We ran r²SCAN on Li₂SiSSe₂ (Imm2, orthorhombic) (in the unit cell of Li₂GeSSe₂) (remark: without LO-TO splitting) and found that its highest phonon wavenumber at q = 0 (without LO–TO splitting) is 487 1/cm. We ran HSE06 on tau-AlMn (P4/mmm, tetragonal) ((110) biaxial strain, ε = -2.4%) (remark: doubtful; without LO-TO splitting) and found that its highest phonon wavenumber at q = 0 (without LO–TO splitting) is 283 1/cm. We ran GGA-PBEsol on AgPtMo₆ (Pm3̄, cubic) (remark: without LO-TO splitting) and found that its highest phonon wavenumber at q = 0 (without LO–TO splitting) is 254 1/cm. We ran HSE06 on AlB₂ (P6/mmm, hexagonal) (-0.5% [0001] uniaxial strain) (remark: without LO-TO splitting) and found that its highest phonon wavenumber at q = 0 (without LO–TO splitting) is 1014 1/cm. When unstrained AlB2 (hexagonal AlB2-type, P6/mmm) is measured, the highest zone-centre phonon is 980 cm⁻¹ (Raman scattering). We ran GGA-PBEsol on Mg₇S₂Se₃Te₂ (R3m, rhombohedral) ((0001) biaxial strain, ε = -1%) (remark: without LO-TO splitting) and found that its highest phonon wavenumber at q = 0 (without LO–TO splitting) is 385 1/cm. We ran GGA-PBEsol on GaAl5Sb6 (Pmm2) (remark: without LO-TO splitting) and found that its highest phonon wavenumber at q = 0 (without LO–TO splitting) is 331 1/cm. When MgAs₂O₆ (P3̄1m, trigonal) (-2.4% [112̄0] uniaxial strain) is calculated with r²SCAN (remark: without LO-TO splitting), the highest phonon wavenumber at q = 0 (without LO–TO splitting) is 768 1/cm. When Rb2TlKH4 (Cmmm) (on the lattice of CsRb2KH4) is calculated with revPBE0 (remark: without LO-TO splitting), the highest phonon wavenumber at q = 0 (without LO–TO splitting) is 694 1/cm. We ran r²SCAN on HgMg₂N₂ (I4/mmm, tetragonal) (remark: without LO-TO splitting) and found that its highest phonon wavenumber at q = 0 (without LO–TO splitting) is 649 1/cm. We ran r²SCAN on Zn₂Sr₃Ba (P4mm, tetragonal) (under uniaxial strain of +2% in the [001] direction, other dimensions fixed) (remark: without LO-TO splitting) and found that its highest phonon wavenumber at q = 0 (without LO–TO splitting) is 110 1/cm. When In₂Te (R3̄m, rhombohedral) is calculated with PET-MAD-S 1.6 (machine-learned potential) (remark: without LO-TO splitting), the highest phonon wavenumber at q = 0 (without LO–TO splitting) is 115 1/cm. When Mo2SSe2Te (P3m1) is calculated with rVV10 (remark: without LO-TO splitting), the highest phonon wavenumber at q = 0 (without LO–TO splitting) is 353 1/cm. When Zn₂HgMgTe₄ (P3m1, trigonal) is calculated with PET-OMat-S (machine-learned potential) (remark: without LO-TO splitting), the highest phonon wavenumber at q = 0 (without LO–TO splitting) is 263 1/cm. When PdSiS3 (C2/m) (-1.5% uniaxial strain along [010]) is calculated with rVV10 (remark: without LO-TO splitting), the highest phonon wavenumber at q = 0 (without LO–TO splitting) is 543 1/cm. When Al₂SeS (Cm, monoclinic) is calculated with rev-vdW-DF2 (remark: without LO-TO splitting), the highest phonon wavenumber at q = 0 (without LO–TO splitting) is 464 1/cm. When SnPb₃S₂Se₂ (Cmmm, orthorhombic) (under 2 GPa) is calculated with GGA-PBEsol (remark: without LO-TO splitting), the highest phonon wavenumber at q = 0 (without LO–TO splitting) is 225 1/cm.